Benchmark for BaBiO2I (Cmcm)

Volume. Calculations give 25.61 Å³/atom with hybrid DFT (HSE06), 26.59 Å³/atom with SevenNet-0 (machine-learned potential), 24.47 Å³/atom with DFT-PBEsol, 23.87 Å³/atom with HSE06+D3, 25.7 Å³/atom with PBE+D4, 25.42 Å³/atom with r²SCANh, 26.3 Å³/atom with DFT-PBE, 26.24 Å³/atom with MACE-MPA-0 (machine-learned potential), 24.81 Å³/atom with r²SCAN+rVV10, 24.97 Å³/atom with r²SCAN+D3(BJ), 25.57 Å³/atom with DFT (r2SCAN) and 24.88 Å³/atom with vdW-DF3-opt2. Experiment gives 24.69 Å³/atom (diffraction).